When the (110) facet of B1 SrSe (11.0 Å thick film) is calculated with HSE06@PBE, the calculated Eg^dir is 2.590 eV. Experiment gives bulk SrSe (Fm-3m) a smallest direct gap of 4.47 eV (single crystal, optical spectra).
When the (100) facet of ordered Cd0.2Zn0.8S0.2Se0.8 (No. 44) (4.1 Å thick film) is calculated with GGA-PBE, the calculated Eg^dir is 2.320 eV.
When LuGaO3 (No. 12) is calculated with PBE+D3(BJ), the calculated Eg^dir is 2.875 eV.
We ran PBE+D3(BJ) on a 2D sheet of WTeS (No. 12) (1 ML) and found that its calculated Eg^dir is 1.441 eV.
When the (100) facet of ordered Mg0.2Zn0.8S (No. 82) (12.8 Å thick film) is calculated with PBE0@PBE, the calculated Eg^dir is 3.503 eV.
When a 2D sheet of Si3H is calculated with HSE06 hybrid DFT, the calculated Eg^dir is 2.488 eV.
We ran HSE06@PBE on a sheet of SnSSe (P21/m) (2 layers) and found that its calculated Eg^dir is 1.638 eV.
When the (11-20) facet of AlBAs2 (No. 160) (9.1 Å thick film) is calculated with HSE06 hybrid DFT, the calculated Eg^dir is 1.479 eV.
When a 2D sheet of ordered In0.75Ga0.25Se0.75S0.25 (No. 6) (2 layers thick) is calculated with HSE06@PBE, the calculated Eg^dir is 1.812 eV.
We ran HSE06@PBE on a sheet of WMo2S4Se2 (Cm) (1 layer) and found that its calculated Eg^dir is 2.294 eV.
When the (10-10) facet of MgLiP (No. 189) (5.7 Å thick film) is calculated with HSE06@PBE, the calculated Eg^dir is 1.065 eV.
When stishovite (SiO2) (P42/mnm) is calculated with DFT-LDA, the calculated Eg^dir is 5.533 eV. When it is measured, the optical gap is 8.75 eV (single crystal, 290 K, optical absorption threshold).
When the (110) facet of zincblende CdTe (No. 216) (11.7 Å thick film) is calculated with HSE06@PBE, the calculated Eg^dir is 1.867 eV. Experimentally, bulk CdTe (F-43m) has a band gap of 1.5 eV (bulk).
When Zn2PI (No. 160) is calculated with PBE+D3(BJ), the calculated Eg^dir is 0.862 eV.
When a 2D sheet of BAs (No. 194) (1 ML) is calculated with HSE06 hybrid DFT, the calculated Eg^dir is 1.194 eV. When bulk BAs (zinc blende, F-43m) is measured, the smallest direct gap is 4.12 eV (300 K, spectroscopic ellipsometry).
We ran PBE+D3(BJ) on the (100) surface of Zn5S2Se2Te (I-4m2) (6.1 Å film) and found that its calculated Eg^dir is 1.468 eV.